PBE gives neutral Mg on the Mo site in double perovskite Sr2MgMoO6 in I4/m, No. 87 (40-site supercell) (remark: doubtful) a total magnetic moment per cell of 4 Bohr magnetons and a max. atomic spin moment ms of 0.433 Bohr magnetons.

Experiment gives Sb2S3 (Pnma) a band gap of 1.7 eV (0 K). LDA gives Sb2S3 in Pnma a calculated largest eigenvalue gap in the neighborhood of the Fermi level of 1.111 eV and a calculated energy of the lowest unoccupied state relative to the highest occupied state of 1.111 eV.

PBE+D3(BJ) predicts that a sheet of MoSeTe in Cm (3 layers) has a cleavage energy Ecl of 0.57 J/m2.

PET-OMat-S (machine-learned potential) gives RuGe in Pm-3m, No. 221 a formation energy from the elements of -0.21 eV/atom.

rev-vdW-DF2 gives the neutral Se vacancy (next to 3 Ti) in TiSnSe4 in P-3m1, No. 164 (pure-element reservoirs, 24-atom supercell) (remark: doubtful: it includes the strain energy of another functional's geometry) a formation energy of 2.49 eV.

vdW-DF gives a (010)-oriented ordered Sc0.6In0.2Al0.2N surface in Imm2, No. 44 (film thickness 6.7 Å) (remark: doubtful: it includes the strain energy of another functional's geometry) a surface energy γ of 1.04 J/m2.

PBE gives ordered Ga0.25Sc0.5In0.25N in P1, No. 1 (remark: doubtful: the cell and its end members may not have kept one structure) an E_mix (ref. GaIn3N4 and GaSc3N4, both Cm) of 37.62 meV atom⁻¹.

Experimentally, NiFe (P4/mmm) has a volume of 11.49 Å³/atom (diffraction). PET-OMat-S (machine-learned potential) gives NiFe in P-6m2, No. 187 a V/N of 10.4 Å^3/atom.

PBE gives LaNbO4 in I41/a, No. 88 a lattice parameter along the a axis of 5.435 Å and a lattice parameter c of 11.75 Å.

PBE predicts that a thin (11-20)-oriented layer of AlCu (~8 Å thick ({110} of the parent cubic lattice), outermost Cu replaced by Ag) has a calculated band gap of 0.00 eV.

r²SCAN predicts that neutral interstitial Ta in Ba2LaTaO6 in R-3, No. 148 (30-site supercell) has a total magnetic moment per cell of 1 Bohr magnetons and a max. atomic spin moment ms of 0.178 Bohr magnetons.

PBEsol predicts that the neutral Be vacancy in wurtzite BeO (Be-rich case, periodic cell with 36 atoms) has a formation energy of 8.83 eV.

r²SCAN predicts that ordered Ta0.5Nb0.5As2 in Cm, No. 8 has a formation energy from the elements of -0.58 eV/atom.

PBEsol+D3 predicts that the (110) surface of 3C-SiC in F-43m (15.5 Å film, hydrogen-capped) has an electron affinity of 3.46 eV.

LDA predicts that WNbS3Te in P3m1, No. 156 (remark: doubtful) has an average DOS within approximately ±0.4 eV of the Fermi level of 0.489 states/eV per atom.

r²SCAN gives a nanosheet of Sb3GaSe4Te2 (remark: doubtful) an E_vac − E_VBM of 5.05 eV.